Within GFN1-xTB (tight binding), B2NP (space group P-4m2) (+3% biaxial strain in the (110) plane) (remark: without LO-TO splitting) is found to have a highest optical phonon frequency at Γ of 904 1/cm.

Fe2GaV (space group Fm-3m) (-1.5% biaxial strain in the (001) plane) was studied in PET-MAD-S 1.6 (machine-learned potential) (remark: without LO-TO splitting), where its highest optical phonon frequency at Γ equals 324 1/cm.

Within EAM (force field), Ti4Fe (space group I4/m) (under biaxial strain of +1.6% in the (001) plane, other dimensions fixed) (remark: without LO-TO splitting) is found to have a highest optical phonon frequency at Γ of 280 1/cm.

C6H4ClNO2 (space group P1) (at 2 GPa) was studied in rVV10 (remark: without LO-TO splitting), where its highest optical phonon frequency at Γ equals 3151 1/cm.

Within DFT-r2SCAN, Ca3W2N6 (space group I4/mmm) (remark: without LO-TO splitting) is found to have a highest optical phonon frequency at Γ of 941 1/cm.

Within SevenNet-0 (machine-learned potential), VIr7 (space group Fm-3m) (remark: without LO-TO splitting) is found to have a highest optical phonon frequency at Γ of 124 1/cm.

Na2InNbO4 (space group I-42m) was studied in DFT-PBEsol (remark: without LO-TO splitting), where its highest optical phonon frequency at Γ equals 790 1/cm.

Within DFT-PBEsol, Ca3ZnN2O (space group P4/mmm) (remark: without LO-TO splitting) is found to have a highest optical phonon frequency at Γ of 689 1/cm.

Within DFT-PBEsol, MoHgInF6 (space group P312) (remark: without LO-TO splitting) is found to have a highest optical phonon frequency at Γ of 614 1/cm.

Mn5Ga (space group Cmmm) was studied in DFT-PBEsol (remark: without LO-TO splitting), where its highest optical phonon frequency at Γ equals 320 1/cm.

Li4SrSb2 (space group R-3m) (sheared by +3% between the [1-100] and [0001] axes) was studied in PET-OMat-S (machine-learned potential) (remark: without LO-TO splitting), where its highest optical phonon frequency at Γ equals 381 1/cm.

Co2PtPdSi2 (space group P4mm) (uniaxially strained by +1.5% along [110]) was studied in DFT-PBEsol (remark: without LO-TO splitting), where its highest optical phonon frequency at Γ equals 434 1/cm.

Within DFT-r2SCAN, calcium tungstate (space group I41/a) (remark: without LO-TO splitting) is found to have a highest optical phonon frequency at Γ of 926 1/cm. In the lab, CaWO4 (I41/a) shows a highest zone-centre phonon of 912 cm⁻¹ (scheelite, quoted from earlier observation).

Within SOGGA, MnPd2In (space group Fm-3m) ((001) biaxial strain, ε = +1.5%) (remark: without LO-TO splitting) is found to have a highest optical phonon frequency at Γ of 198 1/cm.

ZrSn2Se6 (space group R-3) (fixed TiSn2Se6 cell) was studied in HSE06+D3(BJ) (remark: without LO-TO splitting), where its highest optical phonon frequency at Γ equals 274 1/cm.

Mg3ZnCd (space group Imm2) was studied in PET-OMat-S (machine-learned potential) (remark: without LO-TO splitting), where its highest optical phonon frequency at Γ equals 267 1/cm.

diindium pentatelluride(I) (space group Cc) was studied in rVV10 (remark: without LO-TO splitting), where its highest optical phonon frequency at Γ equals 186 1/cm.

Ga7PAs6 (space group I-4m2) (fixed Ga7PSb6 cell) was studied in DFT-r2SCAN (remark: without LO-TO splitting), where its highest optical phonon frequency at Γ equals 285 1/cm.

LaCuPb (space group P63mc) (fixed LaAgPb cell) was studied in DFT-r2SCAN (remark: without LO-TO splitting), where its highest optical phonon frequency at Γ equals 130 1/cm.

BaCaSnBi (space group Pmmm) was studied in DFT-HSE06 (remark: without LO-TO splitting), where its highest optical phonon frequency at Γ equals 138 1/cm.

BaAg2SiSe4 (space group I-42m) (+1% biaxial strain in the (001) plane) was studied in DFT-PBEsol (remark: without LO-TO splitting), where its highest optical phonon frequency at Γ equals 400 1/cm.

Within DFT-r2SCAN, Cr3Si (space group Fm-3m) (-0.8% uniaxial strain along [001]) (remark: doubtful; without LO-TO splitting) is found to have a highest optical phonon frequency at Γ of 362 1/cm.

Within PET-OMat-S (machine-learned potential), Mg2ZnN2 (space group I4/mmm) (remark: without LO-TO splitting) is found to have a highest optical phonon frequency at Γ of 692 1/cm.

ordered MgS0.25Se0.75 (space group Cm) was studied in DFT-r2SCAN (remark: without LO-TO splitting), where its highest optical phonon frequency at Γ equals 330 1/cm.

BaLa (space group P-6m2) was studied in HSEsol (remark: without LO-TO splitting), where its highest optical phonon frequency at Γ equals 90 1/cm.

NaCd2InSe2S2 (space group Fmm2) was studied in DFT-r2SCAN (remark: without LO-TO splitting), where its highest optical phonon frequency at Γ equals 303 1/cm.

Within DFT-HSE06, MnAu2 (space group Immm) (remark: without LO-TO splitting) is found to have a highest optical phonon frequency at Γ of 176 1/cm.

Within DFT-HSE06, Ni3In2Ge (space group P6/mmm) (under biaxial strain of -2.4% in the (11-20) plane, other dimensions fixed) (remark: without LO-TO splitting) is found to have a highest optical phonon frequency at Γ of 338 1/cm.

Within HISS, Zr2TiCu (space group P4/mmm) (remark: without LO-TO splitting) is found to have a highest optical phonon frequency at Γ of 249 1/cm.

FeGa (space group Pm-3m) was studied in DFT-HSE06 (remark: doubtful: the run may have ended in a false, metastable or unconverged electronic or spin state; without LO-TO splitting), where its highest optical phonon frequency at Γ equals 158 1/cm.

Within Stillinger-Weber (force field), CdHg5Te6 (space group P3m1) (uniaxially strained by +0.8% along [0001]) (remark: without LO-TO splitting) is found to have a highest optical phonon frequency at Γ of 197 1/cm.

Within rVV10, manganese disulfide (space group R-3m) ((0001) biaxial strain, ε = +3.6%) (remark: without LO-TO splitting) is found to have a highest optical phonon frequency at Γ of 316 1/cm. In the lab, unstrained MnS2 (pyrite, Pa-3) shows a highest zone-centre phonon of 480 cm⁻¹ (powder, Raman scattering in diamond anvil cell).